DFT results

We ran rev-vdW-DF2 on ordered Sn0.25Si0.25Ge0.5 (space group R3m) and found that its volume is 25.7 Å³/atom.
When NbRhSn (space group F-43m) (+1.5% uniaxial strain along [111]) is calculated with DFT (PBEsol), the volume is 19.3 Å³/atom. Experiment gives unstrained NbRhSn (F-43m) a volume of 19.21 Å³/atom (diffraction).
We ran hybrid DFT (HSE06) on Zr2InN (space group P63/mmc) and found that its volume is 17.3 Å³/atom.
We ran HISS+SOC on Ta2W2Mo (space group I4mm) and found that its volume is 16.5 Å³/atom.
We ran DFT (PBEsol) on W3N2 (space group R-3c) and found that its volume is 11.3 Å³/atom.
When hydrogen chloride (space group Cmc2_1) (at 1 GPa) is calculated with r2SCAN+D3(BJ), the volume is 16.7 Å³/atom. In the lab, HCl (Cmc21) at ambient pressure shows a volume of 19.77 Å³/atom (diffraction).
We ran DFT (r2SCAN) on hexagonal zirconium monoxide and found that its volume is 12.9 Å³/atom. When ZrO (Fm-3m) is measured, the volume is 12.33 Å³/atom (diffraction).
We ran PET-OMat-S+D3(BJ) (machine-learned potential) on AlGa3Se2S2 (space group Pm) and found that its volume is 23.0 Å³/atom.